At the HSE level, Sr4CuAg3Zn2 in Cm ((001) in-plane biaxial strain of +2%, no out-of-plane cell relaxation) shows a calculated energy gap of 0.00 eV. According to PET-OMAD-S (machine-learned potential), LaOs2Ga2C in P4/mmm (remark: without LO-TO splitting) has a highest Γ-point phonon frequency of 514 1/cm. According to GGA-PBEsol, Y2FeC in Immm (+0.5% biaxial strain in the (001) plane) has a net magnetic moment μ of 0.20 μB per atom. According to GGA-PBEsol, MnTcF6 in Fm-3m (FM) has an enthalpy of formation of -2.21 eV per atom. At the SevenNet-0 (machine-learned potential) level, CoCu2Al3 in P4/mmm (remark: doubtful: it relaxed to a cell whose proportions differ from the given one's by over 8%) shows a K0 of 120 GPa. According to SevenNet-l3i5 (machine-learned potential), BaPbRhGe2 in I4mm has a K0 of 65 GPa. In the lab, unstrained K2GeF6 (P-3m1) shows a highest zone-centre phonon of 630 cm⁻¹ (powder, Raman). According to GGA-PBEsol, K2GeF6 in P-3m1 (+1.2% biaxial strain in the (0001) plane) (remark: without LO-TO splitting) has a highest Γ-point phonon frequency of 579 1/cm. According to r2SCAN+SOC, Hf2NbGe2 in P4/mbm has a cell volume per atom of 18.0 Å^3/atom.